Computed values

Compound & Symmetry & Functional & Remark & Calculated band gap [eV] & observed \\
\hline
triclinic Mo2O35V2W8 & P-1 & DD-RSH-CAM with spin-orbit coupling & - & 3.28 & - \\
ZnAl2SiN4 & I-42m & DD-r2SCANH with spin-orbit coupling & - & 5.40 & - \\
Cs2SnTeSe2 & C2/m & HSE06 & - & 2.32 & - \\
MgPt2Ga2 & P-3m1 & HSE06 & - & 0.00 & - \\
triclinic AuC12F23 & P1 & rev-vdW-DF2 & - & 2.64 & - \\
monoclinic O35SeTa12Y4 & Cm & r2SCANh & - & 2.48 & - \\
trigonal Al4B9Sc6 & P-3m1 & r2SCAN & - & 0.00 & - \\
rhombohedral Ge3ThY3 & R3c & r2SCAN & - & 0.00 & - \\
trigonal BO5PbV & P3121 & HSE06 & - & 3.83 & - \\
Na2B5C2N3 & C2 & HSE06 & - & 1.90 & - \\
cubic RuSeTe & P213 & an optimally tuned hybrid with spin-orbit coupling & - & 0.67 & - \\
LiAgSiS3 & Cc & HSE06 & - & 3.53 & - \\
trigonal Ag15AuHg3In5 & P-3m1 & r2SCAN & - & 0.00 & - \\
orthorhombic I2Pb & Cccm & HSE06 & - & 2.40 & I2Pb (P-3m1): band gap 2.55 eV (a direct gap, at about 4 K, from the exciton series) \\
MnP-type PRu & - & r2SCAN & - & 0.00 & - \\
orthorhombic GeInLi3Se5 & Pna21 & HSE06 & - & 2.77 & - \\
monoclinic Cl6Ga3Sb & P21 & HSE06 & - & 3.95 & - \\
trigonal HfMgN3Sc & P3112 & r2SCAN & - & 1.04 & - \\
orthorhombic Bi2Mg5NiO9 & Aem2 & PBE0 & - & 3.19 & - \\
trigonal B2O6V3 & P-31c & HSE06 & - & 3.55 & - \\
hexagonal CuErO2 & P63/mmc & HSE06 & 4f levels left out & 3.97 & - \\
rhombohedral Bi4CuLu2Mg2Ni & R3m & HSE06+D3 & - & 0.00 & - \\
tetragonal AlK2MnO4 & I-4 & r2SCAN+U & - & 1.97 & - \\
trigonal As8InSi24 & P-3m1 & r2SCAN & - & 0.00 & - \\
hexagonal O19V7Y & P63mc & an optimally tuned hybrid with spin-orbit coupling & - & 5.27 & - \\
needle-like HfSe3Sr & - & HSE06 & - & 1.78 & - \\
tetragonal As2CsTa & I-42d & r2SCAN+rVV10 & - & 0.35 & - \\
orthorhombic EuHfS24Sc22Te12 & Pmm2 & HSE06 & - & 1.04 & - \\
monoclinic C2Sc3 & P2/m & r2SCAN & - & 0.00 & - \\
monoclinic O8Se2Sr4TiZr2 & Pc & HSE06 & - & 2.72 & - \\
cubic InO6Tl3 & Ia-3 & HSE06 & - & 0.84 & - \\
Sm6Ge2RuS14 & P21 & HSE06 & 4f levels left out & 2.23 & - \\